Simulation summary

| Compound | Space group | System | Functional | Remark | Result | measured |
|---|---|---|---|---|---|---|
| thortveitite (Sc2Si2O7) | C2/m, monoclinic | (110) face, slab thickness = 15.2 Å | DFT-LDA | - | calculated band-gap energy 3.98 eV | - |
| PtNiSi2 | Pmc21 | (010) surface, 5.9 Å film | r2SCAN+rVV10+SOC | - | D(E) averaged from about 0.2 eV below to about 0.2 eV above E_F 0.612 states/eV per atom | - |
| Hf2S | P63/mmc, hexagonal | (10-10) face, slab thickness = 11.6 Å | DFT (PBEsol) | - | D(E) averaged from about 0.2 eV below to about 0.2 eV above E_F 0.752 states/eV per atom | - |
| CdZnTe2 | P3m1, trigonal | Sb incorporated on the Cd sublattice (Sb(Cd)) (site 3 of 3), 1 out of 12 | DFT (PBEsol) | doubtful: the moment doesn't fit the electron count, so bands are partly filled on this k-mesh | cell spin magnetic moment 0.558 Bohr magnetons; highest spin magnetic moment among all atomic sites 0.150 Bohr magnetons | - |
| Fe3CoPtNi | P3m1, trigonal | - | DFT-LDA | - | highest spin magnetic moment among all atomic sites 2.512 Bohr magnetons | - |
| Bi2Te2Se | R-3m | sheet, 3 layers | DFT-LDA | - | E_vac − E_VBM 5.08 eV | - |
| Cu3Sn | Pmmn, orthorhombic | (100) face, slab thickness = 8.7 Å | MACE-MPA-0 (machine-learned potential) | - | surface energy σ 0.80 J/m^2 | - |
| PtPdGeSi | Pm, monoclinic | neutral vacancy on the Ge sublattice (V(Ge)) (next to 4 Pd, 2 Pt and 2 Si), supercell of 32 atoms | DFT-LDA | - | D(E) averaged from about 0.4 eV below to about 0.4 eV above E_F 0.252 states/eV per atom | - |
| MgCd3ZnTe5 | R3m | - | DFT (PBEsol) | - | elastic stiffness coefficient c13 27.96 GPa; elastic stiffness coefficient c33 70.79 GPa; elastic stiffness coefficient c44 12.43 GPa; isotropic Poisson ratio (VRH) 0.343; isotropic aggregate V_P 3.361 km s⁻¹; transverse sound velocity v_t of the polycrystalline aggregate 1.644 km s⁻¹ | - |
| In2Ga2P3As | R3m, rhombohedral | Ge incorporated on the In sublattice (Ge(In)) (next to 4 P), 1 out of 8 | DFT (PBE) | - | calculated HOMO-LUMO gap 0.000 eV | - |
| ThSbTe | P4/nmm, tetragonal | neutral vacancy on the Sb sublattice (V(Sb)), 24 atoms per supercell, pure elements as reference | r2SCAN meta-GGA | doubtful | ΔE_f 1.37 eV | - |
| VZn3 | Pm-3m, cubic | neutral Zn-on-vanadium antisite defect (Zn(V)), V-rich limit, 32-atom supercell | WC | doubtful: it includes the strain energy of another functional's geometry | ΔE_f 1.34 eV | - |
| SiO2 | P6322, hexagonal | - | DFT-LDA | - | calculated max. energy gap near E_F 5.335 eV; calculated HOMO-LUMO gap 5.335 eV | SiO2 (phase not stated): band gap 9.0 eV (300 K) |
| MgTaN2 | P4/mmm, tetragonal | - | r2SCAN meta-GGA | - | volume 10.2 A^3/atom | - |
| 3R-MoSSe | R3m, rhombohedral | atomically thin sheet, thickness of 2 layers | PBE+D3(BJ) | - | mean nearest-neighbour distance 2.446 Å; distance between the outermost atomic planes 9.407 Å; average spacing between adjacent layers 6.165 Å | - |
| Sn4As3 | R-3m, rhombohedral | - | DFT (PBEsol) | doubtful | D(E) averaged from about 0.2 eV below to about 0.2 eV above E_F 0.351 states/eV per atom | - |
| clinopyroxene MgGeO3 | C2/c | (001) surface, 5.1 Å film | PW91 | - | calculated band-gap energy 2.83 eV | bulk MgGeO3 (Pbca): optical gap 5.68 eV (polycrystal, 295 K, diffuse reflectance) |
| Li3Mg3Ag2 | Amm2, orthorhombic | - | DFT (PBEsol) | - | D(E) averaged from about 0.4 eV below to about 0.4 eV above E_F 0.347 states/eV per atom | - |
| Zn2TeSe | P-4m2 | - | PET-OMAD-S+D3(BJ) (machine-learned potential) | - | volume 24.3 A^3/atom | - |
| NiAgCu2 | P21/m, monoclinic | - | EAM (force field) | - | softest optical mode frequency at q = 0 (negative if unstable) 49.56 1/cm | - |
| Co2Ge | Pnma | - | DFT (PBEsol) | - | D(E) averaged from about 0.4 eV below to about 0.4 eV above E_F 1.066 states/eV per atom; spin polarisation in the vicinity of the Fermi level -15.94 %; highest spin magnetic moment among all atomic sites 0.494 Bohr magnetons | - |
| Li3InCo2O6 | C2/m, monoclinic | - | revPBE | - | bulk elastic modulus 112 GPa | - |
| PtLiAgH2 | C2/c, monoclinic | - | SCAN | doubtful: it includes the strain energy of another functional's geometry | formation enthalpy -0.24 eV per atom | - |
| BaCuGaP2 | I-4m2 | neutral Ga vacancy, 25-atom cell, from the pure elements | PET-MAD-S 1.6 (machine-learned potential) | - | ΔE_f 1.77 eV | - |
| Si4GeC3 | P-43m, cubic | - | r2SCAN meta-GGA | doubtful | D(E) averaged from about 0.4 eV below to about 0.4 eV above E_F 0.088 states/eV per atom | - |
| Ge3Si3N8 | R3, rhombohedral | neutral N self-interstitial (N(i)), supercell of 28 atoms | HSE06@PBE | - | calculated HOMO-LUMO gap 1.969 eV; cell spin magnetic moment 1 Bohr magnetons; highest spin magnetic moment among all atomic sites 0.169 Bohr magnetons | - |
| K2CdZnBi2 | P-6m2 | (11-20) surface, 9.6 Å film | PBE+D4 | - | E_vac − E_VBM 3.81 eV | - |
| AuTeI | P21/c, monoclinic | (001) face, slab thickness = 7.1 Å | DFT (PBEsol) | - | surface energy σ 0.20 J/m^2 | - |
| Al2PAs | R3m, rhombohedral | (11-20) face, slab thickness = 15.8 Å | vdW-DF-cx | doubtful: it includes the strain energy of another functional's geometry | surface energy σ 1.04 J/m^2 | - |
| Ag2GaSn | P-6m2, hexagonal | (11-20) face, slab thickness = 4.8 Å | DFT (PBE) | - | surface energy σ 0.48 J/m^2 | - |
| NiMn | R-3m, rhombohedral | (10-10) face, slab thickness = 6.3 Å | DFT (PBEsol) | doubtful | work function φ 4.85 eV | - |
| Li6O2ClBr | P4/mmm, tetragonal | neutral vacancy on the Br sublattice (V(Br)), 40 atoms per supercell, pure elements as reference | WC | doubtful: it includes the strain energy of another functional's geometry | ΔE_f 4.30 eV | - |